When HfTiSi₂O₈ (I4̄m2) (+2.4% biaxial strain in the (001) plane, other dimensions held) is calculated with HSEsol, the theoretical band gap E_g is 3.80 eV. We ran PET-MAD-S 1.6 (machine-learned potential) on Ga₄Al₃As₇ (R3m) and found that its bulk modulus B_0 is 66 GPa. When Mn₂Fe₃ (Fmmm) is calculated with PBEsol, the unit-cell edge length a is 2.759 Å, the cell parameter along the b axis is 3.900 Å, the c-axis length is 19.86 Å, the calculated density is 8.623 g/cm3, the average nearest-neighbour interatomic distance is 2.389 Å and the minimum first-shell distance around Fe is 2.389 Å. We ran LDA on Zr₂TiN₃ (P2/m) (remark: doubtful: it includes the strain energy of another functional's geometry) and found that its ΔH_f is -2.13 eV atom⁻¹. We ran MACE-MPA-0 (machine-learned potential) on wüstite (iron(II) oxide) and found that its atomic volume is 11.1 Å³/atom. In the lab, FeO (Fm-3m) shows a volume of 10.12 Å³/atom (298 K, diffraction). When GeSi3 (C2/m) is calculated with r2SCAN, the atomic volume is 20.7 Å³/atom. When Cu₂Al₂SSe₃ (C2) is calculated with RPBE (remark: doubtful: it includes the strain energy of another functional's geometry), the ΔH_f is -0.62 eV atom⁻¹. When Zr4WC5 (R-3m) is calculated with r2SCAN, the density of states within about 0.2 eV of the Fermi energy is 0.211 states/eV per atom. When LuFe₅Al₇ (Imm2) is calculated with PBE, the unit-cell edge length a is 5.002 Å, the cell parameter along the b axis is 8.614 Å and the c-axis length is 8.601 Å. We ran PBE+D3(BJ) on NbPtS₄ (P3̄m1) and found that its ΔH_f is -0.77 eV atom⁻¹. We ran PBE+D3(BJ) on Mo4SSe7 (Cm) (+1.6% uniaxial strain along [010]) and found that its atomic volume is 19.6 Å³/atom. When ordered Na₀.₅Li₀.₅Br (P4/mmm) is calculated with LDA, the atomic volume is 21.9 Å³/atom. When Fe₂PdMn (P3m1) (-1% biaxial strain in the (0001) plane) is calculated with r2SCAN (remark: not the ground state), the net magnetization is 2.31 μB/atom. We ran LDA on rhombohedral germanium telluride (+1.6% biaxial strain in the (11-20) plane) (remark: doubtful: the gap is so narrow that the bands may be inverted) and found that its hole conductivity effective mass (directional harmonic mean) is 0.146 m_e. Experiment gives GeTe (R3m) a hole mass of 0.3 m_e (2e+20 carriers per cm³, density-of-states). We ran PBE+D3 on ordered Cd₀.₅Hg₀.₅Se (P3m1) (-3% biaxial strain in the (11-20) plane) and found that its lowest q = 0 optical phonon frequency ν_opt (minus sign if imaginary) is 18.73 cm-1. When a sheet of SnSTe is calculated with PBE (remark: doubtful), the electron work function is 4.99 eV. When Ba₂SbI (P3m1) is calculated with PBE, the electron effective mass m* is 0.76 m_e. We ran PW91 on HfGeO4 (P-421m) (+2.4% biaxial strain in the (001) plane, other dimensions held) and found that its theoretical minimum direct energy gap is 2.025 eV. When CuSbC₂O₆ (R3̄) (at 4.5 GPa) is calculated with PBEsol, the relative volume variation is -4.498 %. When ordered W₀.₅Mo₀.₅S₂ (R3m) (+3% uniaxial strain along [11-20], other dimensions held) is calculated with GFN1-xTB (tight binding) (remark: doubtful: it relaxed to a cell whose proportions differ from the given one's by over 8%), the theoretical band gap E_g is 0.66 eV. As measured, W0.5Mo0.5S2 (R3m) has a band gap of 2.2 eV (nanostructure, 1 layer, 295 K, scanning tunnelling spectroscopy). We ran PBE on In₃P₂As (P3m1) and found that its bulk modulus B_0 is 54 GPa. We ran PBE on HfTaC (P3m1) and found that its atomic volume is 15.0 Å³/atom. When CdZnW₂O₈ (P2) (+3% biaxial strain in the (010) plane) is calculated with PBEsol, the unit-cell edge length a is 4.983 Å, the cell parameter along the b axis is 5.647 Å, the c-axis length is 5.154 Å, the calculated density is 7.711 g/cm3, the average nearest-neighbour interatomic distance is 1.908 Å and the minimum first-shell distance around Zn is 2.094 Å. We ran rev-vdW-DF2 on Ge₂Bi₂Te₅ (R3m) (+1.5% biaxial strain in the (0001) plane) and found that its out-of-plane strain ε_⊥ for the (0001) orientation is -1.234 %. When Sc₅GaN₆ (C2/m) is calculated with PBEsol, the atomic volume is 10.9 Å³/atom. We ran PBEsol on CdIn₄As₄S (R3m) (+1.5% biaxial strain in the (10-10) plane) and found that its strain-induced change in total energy is 3.489 meV/atom and its average in-plane stress (σ_xx + σ_yy)/2 (tensile > 0) is 1.407 GPa. When zincblende zinc sulfide is calculated with PET-OMat-S+D3(BJ) (machine-learned potential), the atomic volume is 19.5 Å³/atom. As measured, it has a volume of 20.51 Å³/atom (diffraction). We ran PBEsol on beta-quartz silica (+2.4% biaxial strain in the (10-10) plane, other dimensions held) and found that its electron effective mass m* is 0.51 m_e. In experiments on SiO2 (amorphous), the electron mass is 0.5 m_e (film, tunnelling effective mass, thermally grown thin oxide, Fowler-Nordheim tunnelling). We ran PBE0@PBE on ordered CdS₀.₅Se₀.₅ (P4̄m2) (+3% biaxial strain in the (001) plane) and found that its theoretical minimum direct energy gap is 2.211 eV. We ran PBEsol on SnZr3Ge4 (P-43m) (remark: doubtful) and found that its density of states within about 0.2 eV of the Fermi energy is 0.305 states/eV per atom. When Re3O4 (R-3m) (at 3 GPa) is calculated with MACE-MPA-0 (machine-learned potential), the atomic volume is 10.3 Å³/atom. We ran PBE+D4 on potassium dichloroargentate (KAgCl₂) (P3̄m1) and found that its hole conductivity effective mass (directional harmonic mean) is 1.528 m_e.